Benchmark for K3OI (Pm-3m)

Lattice constant a
- calculated, r²SCAN: 5.296 Å
- calculated, HSE06: 5.323 Å
- calculated, PBEsol: 5.268 Å
- lab: 5.283 Å (diffraction structure determination)

Volume
- calculated, SevenNet-0 (machine-learned potential): 30.76 Å³/atom
- calculated, sX-LDA: 27.48 Å³/atom
- calculated, HSE06: 30.17 Å³/atom
- calculated, HISS+SOC: 29.59 Å³/atom
- calculated, PBE+D3(BJ): 29.4 Å³/atom
- calculated, PBEsol: 29.25 Å³/atom
- calculated, PBE: 31.1 Å³/atom
- calculated, LDA: 27.14 Å³/atom
- calculated, PET-MAD-S 1.6 (machine-learned potential): 29.6 Å³/atom
- calculated, r²SCAN: 29.71 Å³/atom
- calculated, r²SCAN+rVV10: 28.94 Å³/atom
- calculated, TM: 29.28 Å³/atom
- calculated, revTPSS: 30.66 Å³/atom
- calculated, PET-OMAD-S (machine-learned potential): 29.13 Å³/atom
- lab: 29.49 Å³/atom (diffraction)